DFT results

* Ti2CN in R-3m, +0.75% biaxial strain in the (0001) plane: DFT (PBEsol) calculated band gap 0.00 eV
* ZrO2 (zirconia) in P42/nmc, +3% equibiaxial strain in (001), other strain components zero: hybrid DFT (HSE06) calculated band gap 5.15 eV; vs experiment: unstrained ZrO2 (tetragonal, P42/nmc): band gap = 5.8 eV
* MoPtSi in I4mm: PET-OMAD-S (machine-learned potential) elastic constant C11 191.7 GPa, elastic constant C12 308.6 GPa, elastic constant C13 220.6 GPa, elastic constant C33 312.5 GPa, elastic constant C44 125.8 GPa
* TiO2 (titanium dioxide) in P3121: rigid-ion Morse (force field) volume 19.2 Å³ per atom; vs experiment: TiO2 (P42/mnm): volume = 10.40 Å³/atom (diffraction)
* In2TeS in P4/mmm: DFT (PBE) density of states within about 0.2 eV of the Fermi level 0.485 states/eV per atom
* WO3 in Cmcm, +1.2% uniaxial strain along [001]: DFT (PBE) volume 14.4 Å³ per atom; vs experiment: unstrained WO3 (P21/c): volume = 13.22 Å³/atom (diffraction)
* MnGeO4 in Cmmm, biaxially strained by +1% in the (001) plane: PET-OMat-S (machine-learned potential) volume 9.9 Å³ per atom
* TiBr3 (titanium tribromide), nanosheet: DFT (r2SCAN) magnetic moment 0.25 μB per atom